Simulation summary

Within PBE+D3(BJ), Nb2W2S5Se3 [P3m1, No. 156] is found to have a unit-cell edge length a of 3.268 angstrom and a unit-cell parameter c of 24.55 angstrom.
Within DFT-LDA, intermetallic MgPb (100) [C2/m, No. 12] (t_film = 5.5 Å) is found to have a work function φ of 4.1 eV.
intermetallic Ni3Al4 (001) [C2/m, No. 12] (t_film = 12.4 Å) was studied in RPBE, where its DOS within ~0.2 eV of E_F equals 0.534 states/eV per atom.
In2GaAsP2 (010) [Cc, No. 9] (t_film = 6.2 Å) was studied in PET-MAD-S 1.6 (machine-learned potential), where its surface energy per unit area equals 0.7 J/m^2.
An In atom occupying a Pb lattice site (site 3 of 3) in zinc lead oxide (ZnPb3O4) [P4mm, No. 99] (16.7% In-doped) was studied in revPBE+D3(BJ), where its total magnetization of the cell equals 1 μ_B and its largest atomic spin magnetic moment equals 0.093 μ_B.
Within DFT (PBEsol), perovskite lanthanum lutetium oxide (001) (t_film = 5.8 Å) is found to have a conduction band minimum below the vacuum level of 2.3 eV.
Within AM05, gallium phosphide [R-3m, No. 166] is found to have a computed largest eigenvalue gap in the neighborhood of the Fermi level of 0.792 eV and a computed HOMO-LUMO gap of 0.792 eV. When GaP (zincblende, F-43m) is measured, the band gap is 2.27 eV (300 K, indirect).
Within DFT (PBEsol), a 2D sheet of WCTe [Cmc21, No. 36] (2-layer-thick film) is found to have a work function φ of 4.2 eV.
As substituting for Si in TiSi [Cmmm] (under +0.8% of biaxial strain in the (010) plane, 1 in 16) was studied in DFT (PBEsol), where its substitutional energy equals 0.2 eV.
Neutral Si on the W site (next to 2 Ge and 8 Si) in W2GeSi3 [Pm, No. 6] (relative to the pure elements, supercell of 24 atoms) was studied in DFT (PBEsol), where its defect formation energy equals 4.4 eV.
hafnium tantalum selenide (HfTaSe4) [P2/m, No. 10] was studied in PBE+D3(BJ), where its average layer-to-layer distance equals 6.078 angstrom.
rubidium tin oxide (Rb2Sn2O3) [R-3m, No. 166] was studied in DFT-LDA, where its cell volume per atom equals 22 Å3/atom. In the lab, Rb2Sn2O3 (R-3m) shows a volume of 23.07 Å³/atom (diffraction).
The neutral O vacancy (4-fold site) in HfZr2SiO8 [I-4, No. 82] (relative to the pure elements, supercell of 24 atoms) was studied in DFT (PBE), where its defect formation energy equals 5.7 eV.
Within SevenNet-l3i5 (machine-learned potential), sodium lithium niobium oxide (NaLiNb4O10) [C2/m, No. 12] is found to have a cell volume per atom of 13 Å3/atom.
Within DFT-LDA, HfNiGeSi (010) [P21/m, No. 11] (t_film = 7.3 Å) (remark: doubtful: it includes the strain energy of another functional's geometry) is found to have a surface energy per unit area of 2.1 J/m^2.
Si2COS (010) [Cc, No. 9] (t_film = 9.3 Å) was studied in DFT (PBE) (remark: doubtful: it includes the strain energy of another functional's geometry), where its surface energy per unit area equals 1.1 J/m^2.